When CsKSe in F-43m is calculated with MACE-MPA-0+D3(BJ) (machine-learned potential), the atomic volume is 44.5 A^3/atom.
We ran GFN1-xTB (tight binding) on In3AlP2As2 in R3m and found that its atomic volume is 25.2 A^3/atom.
We ran SevenNet-0 (machine-learned potential) on SrCa5O6 in C2/m (biaxial ε_∥ = -0.5%, (001) plane) and found that its atomic volume is 14.6 A^3/atom.
When ordered HfSi0.5Ge0.5 in Amm2 is calculated with DFT-r2SCAN, the atomic volume is 17.4 A^3/atom.
When SrAl2 in P6/mmm is calculated with DFT (LDA), the atomic volume is 24.6 A^3/atom.
We ran PET-MAD-S 1.6 (machine-learned potential) on MgSc2Hf in P4/mmm and found that its atomic volume is 23.7 A^3/atom.
We ran DFT-PBEsol on MgBeSbH in P3m1 and found that its atomic volume is 15.2 A^3/atom.
When SrGaN in P4/nmm is calculated with DFT-PBEsol, the atomic volume is 18.2 A^3/atom.
When BaMgB2O5 in C2 is calculated with HSE12s, the atomic volume is 13.1 A^3/atom.
We ran PET-OMat-S+D3(BJ) (machine-learned potential) on Rb2Zn2OSe2 in C2/m and found that its atomic volume is 23.7 A^3/atom.
When NiC2N2SeS in Cm is calculated with optB88-vdW, the atomic volume is 16.6 A^3/atom.
When TiNb2Mn3 in P4/mmm (+1% uniaxial strain along [100]) is calculated with DFT-r2SCAN, the atomic volume is 13.9 A^3/atom.
When monoclinic Cu2GeS3 (uniaxial [001] strain of -0.8%) is calculated with HISS, the atomic volume is 18.4 A^3/atom.
We ran DFT-PBEsol on TiFe4Pd in F-43m (remark: doubtful) and found that its atomic volume is 12.1 A^3/atom.
When Ag2Te2Se in C2/m is calculated with DFT-HSE06, the atomic volume is 26.3 A^3/atom.
When Cs2LaBiSe4 in P2/m is calculated with PET-OMat-S (machine-learned potential), the atomic volume is 36.0 A^3/atom.
When zinc-blende AlP in F-43m is calculated with PET-OMAD-S (machine-learned potential), the atomic volume is 20.5 A^3/atom.
We ran DFT-PBEsol on BaCaBiF in P4/nmm and found that its atomic volume is 29.5 A^3/atom.
We ran HISS on Cd5HgS4Se2 in P-3m1 and found that its atomic volume is 21.0 A^3/atom.
We ran DFT-r2SCAN on Nb11Os in Immm (under 12 GPa pressure) and found that its atomic volume is 16.6 A^3/atom.
When GeO in P213 is calculated with vdW-DF-cx, the atomic volume is 14.5 A^3/atom.
We ran SevenNet-0 (machine-learned potential) on PdTe in P42/mmc (remark: doubtful: it relaxed to a cell whose proportions differ from the given one's by over 8%) and found that its atomic volume is 26.3 A^3/atom. In experiments on PdTe (P63/mmc), the volume is 21.17 Å³/atom (diffraction).
We ran PET-MAD-S 1.6 (machine-learned potential) on BaZnGa2Al in I-4m2 (-2% uniaxial strain along [001]) and found that its atomic volume is 22.0 A^3/atom.
We ran DFT-r2SCAN on Ru3Al5 in I4mm and found that its atomic volume is 14.0 A^3/atom.